Calculated properties

r2SCAN+rVV10 predicts that α-MnS (at 3 GPa) (remark: not the ground state) has a volume per atom of 16.8 Å³/atom. Experimentally, MnS (Fm-3m) at ambient pressure has a volume of 17.82 Å³/atom (diffraction).